## RhNiCu2 [I-4m2]
PET-OMat-S (machine-learned potential) results
arithmetic mean of the Voigt and Reuss shear moduli: 62.83 GPa
Young's modulus (Voigt–Reuss–Hill average): 168.7 GPa
second-order elastic constant C11: 223.0 GPa
second-order elastic constant C12: 154.9 GPa
second-order elastic constant C13: 156.7 GPa
second-order elastic constant C33: 224.4 GPa

## tetragonal Nb2Ga3Al3 intermetallic [P-4m2, No. 115], neutral Ga_{Al} defect (next to 4 Al, 4 Ga and 4 Nb), 32-atom simulation cell
B1WC results
remark: doubtful
theoretical width of the largest electronic gap close to EF: 0.284 eV
theoretical gap between the highest occupied and lowest unoccupied levels: 0.284 eV

## monoclinic SrMg3SnN4 (strontium magnesium tin nitride) [Cm, No. 8], (010) slab, slab thickness = 6.9 Å
WC results
remark: doubtful: it includes the strain energy of another functional's geometry
surface energy: 1.57 J m⁻²

## rhombohedral PbBi2Po4 [R-3m, No. 166], freestanding sheet, 2-layer-thick film
HSE06 hybrid DFT results
electron effective mass: 0.06 mₑ

## cubic MoO2 (molybdenum oxide) [Fm-3m, No. 225], (110) slab, slab thickness = 8.7 Å
HISS results
ionisation energy: 5.57 eV

## tetragonal Ba2MgSi2O7
HSE06 hybrid DFT results
cell length a: 8.213 Å
unit-cell parameter c: 5.426 Å
observed: a = 8.204, c = 5.406 Å (single crystal, single-crystal X-ray diffraction)

## tetragonal HfZrTi2N4 (hafnium zirconium titanium nitride) [P4/mmm, No. 123], neutral V_{Hf} defect, pure-element reservoirs, 32-atom supercell
r2SCAN meta-GGA results
E_form: 3.14 eV

## Si5C [Cmc21]
r2SCAN meta-GGA results
DOS near EF (about ±0.4 eV): 0.065 states/eV per atom

## Ca2PtO4 [Pbam], (100) surface, 11.4 Å film
DFT (PBEsol) results
surface energy: 1.87 J m⁻²

## monoclinic Co2SnGe (cobalt tin germanide) [P2_1/c, No. 14], (001) slab, slab thickness = 10.7 Å
DFT (PBEsol) results
surface energy: 2.17 J m⁻²

## hexagonal Y10Ga3Bi3 intermetallic [P-62m, No. 189], neutral V_{Y} defect (next to 2 Bi, 3 Ga and 10 Y), 32-atom simulation cell
r2SCAN meta-GGA results
avg. 1NN radial relaxation around the defect (+ outward, − inward): -0.003 Å
largest displacement of a host atom: 0.188 Å

## rhombohedral KNaSn2Cl6 (potassium sodium tin chloride) [R3, No. 146], neutral V_{Cl} defect (site 2 of 2), pure-element reservoirs, 40-atom supercell
r2SCAN meta-GGA results
remark: doubtful: it includes the strain energy of another functional's geometry
E_form: 3.23 eV

## trigonal In5Ga3Se5S3 [P3m1, No. 156], P_{S} defect (site 1 of 3), site fraction 1/9
HSE06+D3(BJ) results
theoretical width of the largest electronic gap close to EF: 0.751 eV
theoretical gap between the highest occupied and lowest unoccupied levels: 0.166 eV
maximum atom-resolved spin moment: 0.302 Bohr magnetons

## GaAl2PSb2 [Imm2], (100) surface, 6.3 Å film
N12-SX results
theoretical minimum direct energy gap: 0.811 eV

## trigonal La3Pt2NiIn3 intermetallic [P31m, No. 157], neutral V_{In} defect, pure-element reservoirs, 27-atom supercell
DFT (PBEsol) results
E_form: 1.89 eV

## monoclinic PbCdSn2Se3S [Cm, No. 8]
DFT-LDA results
mh* (harmonic average over directions): 0.163 mₑ

## cubic Li2PtAl intermetallic [F-43m, No. 216], (110) slab, slab thickness = 6.4 Å
PET-MAD-S 1.6 (machine-learned potential) results
surface energy: 1.13 J m⁻²

## CaTaGe [P4/nmm], (101) surface, 3.6 Å film
AM05 results
electron work function: 1.61 eV

## D019 MoCo3 [P6_3/mmc, No. 194]
PBEsol+DMFT results
highest long-lived on-site d-electron moment in the paramagnetic (PM) phase: 0.231 Bohr magnetons
largest instantaneous d-electron local moment: 1.766 Bohr magnetons
quasiparticle mass enhancement: 1.528

## rhombohedral RuPt intermetallic [R-3m, No. 166], neutral Pt_{Ru} defect, 32-atom cell, Pt-rich growth conditions
r2SCAN meta-GGA results
E_form: -0.15 eV

## tetragonal Ru4FeGa5 intermetallic [P4/mmm, No. 123]
r2SCAN meta-GGA results
DOS near EF (about ±0.2 eV): 0.678 states/eV per atom
spin polarization near the Fermi level: -21.84 %
maximum atom-resolved spin moment: 2.449 Bohr magnetons

## tetragonal ZrFeNiSi2 (zirconium iron nickel silicide) [I-4m2, No. 119], neutral Ni_{Zr} defect, 25-atom simulation cell
PBEsol+SOC results
DOS near EF (about ±0.4 eV): 0.651 states/eV per atom

## chalcopyrite ZnSiAs2 [I-42d], Ir substituting for Si, 1 in 8
r2SCAN meta-GGA results
cell length a: 5.618 Å
unit-cell parameter c: 10.90 Å
avg. dopant–NN distance (4 neighbors): 2.369 Å
volumetric strain based on volume per atom: 0.183 %

## monoclinic MnPSe4 [C2/m, No. 12], freestanding sheet, 2-layer-thick film
HSE12s results
electron work function: 5.49 eV